formula & symmetry & case & method & remark & result & experimental value \\
\hline
Mn$_{13}$Cu$_{11}$O$_{32}$ & R3 & temperature: 300, grain: 50, mass of: Cu, mass: 300.0 & Boltzmann equation in r²SCAN+U, with Cu's mass set to 300 & without scattering by spins & r2SCAN+U phonon thermal conductivity in the b direction at 300 K from the Boltzmann transport equation with one element's atomic mass changed 1.69 W/mK; r²SCAN+U Boltzmann transport lattice thermal conductivity κ$_{lat}$ along c at 300 K with one element assigned a different mass 1.87 W/mK; κ$_l$,avg (grain size 50 nm, T = 300 K, BTE/r2SCAN+U, mass of one species changed) 1.13 W/mK & - \\
pyrochlore lanthanum hafnate & - & - & r²SCAN0 & - & static dielectric constant ε$_0$ 24.1 & La2Hf2O7 (pyrochlore, Fd-3m): static permittivity = 22 (298 K, approximate, 25 nm epitaxial film on Si(001), high frequency, C-V accumulation capacitance) \\
arsenopyrite-type RuSbS & - & - & DD-r²SCANH with spin-orbit coupling & - & calculated band gap E$_g$ 1.33 eV & - \\
CuGd$_3$O$_6$ & P$\bar{1}$ & temperature: 300 & Boltzmann equation in r²SCAN+U & without scattering by spins & mean phonon thermal conductivity κ$_{ph}$ at 300 K calculated using r2SCAN with a Hubbard U correction 3.45 W/mK; smallest principal value of the lattice thermal conductivity tensor at 300 K from the Boltzmann transport equation with r²SCAN+U 3.04 W/mK; lattice thermal conductivity anisotropy κ$_{max}$/κ$_{min}$ at 300 K (r2SCAN+U, BTE) 1.27 & - \\
Sc$_2$NS & R$\bar{3}$m & spin-orbit: if heavy & r2SCAN & - & r2SCAN resistivity of a square wire of width 8 nm at 300 K, including any spin-orbit correction 35.8 uOhm cm & - \\
CdMgSeS & P3m1 & - & r²SCAN+rVV10 & - & mass density 4.05 g/cm3; ΔE vs. competing phases 64 meV atom⁻¹; E$_{coh}$ per atom 3.38 eV per atom & - \\
3R-gallium selenide & - & - & r²SCAN+D4 & - & lattice contribution to the thermal conductivity at 300 K, maximized over direction (Boltzmann equation, r2SCAN functional) 26.63 W/mK & - \\
NaCl-type dysprosium monoselenide & - & - & r²SCAN, for the best-conducting or the mean polarisation & - & energy of the first plasmon for the polarisation of highest conductivity or averaged over polarisations 2.82 eV & - \\
Nb$_2$Se$_3$ & P2$_1$/m & - & r²SCAN+rVV10 & - & volume 20.3 Å³ per atom & volume = 20.02 Å³/atom (diffraction) \\
Nd5V2O12 & C2/m & - & r2SCAN & 4f moments left out; the magnetic order is undecided & magnetization M 0.00 Bohr magnetons per atom & - \\
Sc$_2$La$_2$O(0001) surface & P$\bar{3}$m1 & - & r2SCAN & - & specific surface energy 0.76 J/m² & - \\
Cd$_5$OS$_4$ & I$\bar{4}$m2 & - & r²SCAN+rVV10 & - & mass density 5.14 g/cm3; ΔE vs. competing phases 53 meV atom⁻¹; E$_{coh}$ per atom 3.02 eV per atom & - \\